Computed values

We ran LDA on AlIn2PAs2 (No. 8) and found that its minimum first-shell distance around In is 2.529 angstrom and its longest In–neighbour distance in the first coordination sphere is 2.613 angstrom.
When Tl3AsSe3 (R3m) is calculated with r2SCAN, the me* is 0.34 mₑ.
We ran PBE on HfTiGe2 (Amm2) and found that its atomic volume is 17.7 Å³/atom.
We ran PBE on calcium scandium niobium oxide (CaSc2NbO6) (No. 155) and found that its atomic volume is 12.7 Å³/atom.
When ScInN2 (R-3m) is calculated with revPBE, the enthalpy of formation is -0.82 eV per atom.
We ran MACE-MPA-0 (machine-learned potential) on half-Heusler BiPtDy (under biaxial strain of +1.2% in the (001) plane) and found that its atomic volume is 25.7 Å³/atom.
When CTi2O6 (No. 21) is calculated with r2SCAN (remark: doubtful), the direction-averaged hole mass mh (harmonic mean) is 1.924 mₑ.
When scandium gallium aluminum nitride (ScGa4Al3N8) (No. 6) is calculated with PET-OMat-S (machine-learned potential), the Voigt–Reuss–Hill shear modulus is 94.04 GPa, the Young's modulus E in the Hill approximation is 238.0 GPa, the νH is 0.265, the isotropic aggregate VP is 8.006 km s⁻¹, the S-wave velocity of the polycrystalline material is 4.525 km s⁻¹ and the Debye characteristic temperature from elastic data is 660.4 K.
When aluminum arsenide (AlAs) (No. 216) (lattice parameters set to AlP values) is calculated with LDA, the nearest-neighbor distance averaged over all atoms is 2.357 angstrom and the ⟨d⟩ from the As site to its 4 NNs is 2.357 angstrom.
As measured, unstrained AlSb (F-43m) has a hole mass of 0.39 m_e. We ran PBE+D3 on AlSb (F-43m) (+1% uniaxial strain along [111], other dimensions held) and found that its direction-averaged hole mass mh (harmonic mean) is 0.172 mₑ.
Experimentally, InS (Pnnm) has a volume of 23.29 Å³/atom (diffraction). We ran LDA on indium sulfide (InS) (No. 12) and found that its atomic volume is 22.2 Å³/atom.
When Ba3SnTi2O9 (P4/mmm) (at 8 GPa) is calculated with PBE, the volume strain εV is -4.588 %.
We ran PBE+D3(BJ) on silver indium gallium sulfide (Ag2InGaS4) (No. 82) (uniaxial ε_[001] = -2.4%, ε⊥ = 0) and found that its calculated lowest direct bandgap is 0.707 eV.
We ran PBEsol on manganese zinc selenide (MnZnSe2) (No. 156) (under biaxial strain of -0.8% in the (11-20) plane) and found that its largest local magnetic moment (spin contribution) is 4.176 Bohr magnetons, its ΔE vs. the undeformed cell is 0.941 meV/atom and its average in-plane stress (σxx + σyy)/2 (tensile > 0) is -0.683 GPa.
We ran optB88-vdW on lithium tin tungsten oxide (Li2SnWO6) (No. 146) and found that its direction-averaged hole mass mh (harmonic mean) is 2.931 mₑ.
When Sr2NH (No. 166) is calculated with PBE, the enthalpy of formation is -0.62 eV per atom.